Crystal; Symmetry; Theory; Cell volume per atom [Å3/atom]; experiment
Au6InSb; I4/mmm, No. 139; HISS; 19.0; -
FePt4Ni4; I4/mmm, No. 139; EAM (force field); 12.4; -
rhombohedral double perovskite Ba2BiSbO6; -; PET-MAD-S 1.6 (machine-learned potential); 15.7; volume = 15.66 Å³/atom (diffraction)
YLu2Ag3; P4/mmm, No. 123; r2SCAN; 22.7; -